First-principles data

When ordered In0.5Ga0.5BN2 [No. 111] is calculated with PET-OMAD-S+D3(BJ) (machine-learned potential), the frequency of the lowest Γ-point optical mode (negative values denote imaginary frequencies) is 180.5 1/cm.
In the lab, V2O5 (Pmmn) shows a smallest direct gap of 2.3 eV (powder, diffuse reflectance). We ran HSE on V2O5 [No. 63] and found that its calculated minimum direct band gap is 3.797 eV.
We ran r²SCAN on ordered AlP0.5As0.25Sb0.25 [No. 25] (uniaxially strained by +3% along [001]) and found that its calculated minimum direct band gap is 1.021 eV.
When PtPdNi2 [No. 160] (in the FePdNi2 lattice) is calculated with r²SCAN, the mean density of states in a window of roughly ±0.2 eV centred on EF is 0.883 states/eV per atom, the average band velocity magnitude at EF is 3.973 10⁵ m/s, the electron spin polarization in an energy window around EF is -57.93 % and the maximum local spin moment is 0.855 μ_B.
We ran GGA-PBE on ordered ZnSe0.5Te0.5 [No. 156] and found that its me* is 0.10 m_0.
We ran r²SCAN on SnGeSi [No. 156] (uniaxially strained by -1.2% along [0001]) and found that its mean density of states in a window of roughly ±0.2 eV centred on EF is 0.026 states/eV per atom, its strain energy is 1.618 meV/atom and its stress along the uniaxial loading direction (positive for tension) is -1.582 GPa.
We ran GGA-PBEsol on CsCdI2Br [No. 47] (uniaxially strained by +1.2% along [010]) and found that its average volume per atom is 37.9 Å³/atom.
When V4GeS8 (F-43m) is measured, the ordered moment is 0.5 μB (for V, neutron diffraction). We ran RPBE on lacunar spinel V4GeS8 and found that its mean density of states in a window of roughly ±0.4 eV centred on EF is 0.451 states/eV per atom, its electron spin polarization in an energy window around EF is -26.58 % and its maximum local spin moment is 0.925 μ_B.
We ran GGA-PBE on CsInBrF2 [No. 44] and found that its mass per unit volume is 4.294 g/cm³, its mean nearest-neighbor separation is 2.498 Å, its a is 7.978 Å, its lattice parameter b is 9.468 Å, its c is 7.487 Å and its ⟨d⟩ from the In site to its 4 NNs is 2.471 Å.
When TaMoS3Se [No. 156] is calculated with PBE+D3(BJ), the average volume per atom is 18.7 Å³/atom.
When ordered W0.5Mo0.5Se1.5Te0.5 [No. 156] is calculated with SCAN, the calculated minimum direct band gap is 0.893 eV.
We ran GGA-PBEsol on ordered Hf0.75Zr0.25O2 [No. 38] (uniaxially strained by -1.6% along [100]) and found that its a is 3.515 Å, its lattice parameter b is 7.212 Å, its c is 10.31 Å, its mass per unit volume is 9.588 g/cm³, its mean nearest-neighbor separation is 2.067 Å and its smallest first-neighbour distance of zirconium is 2.059 Å.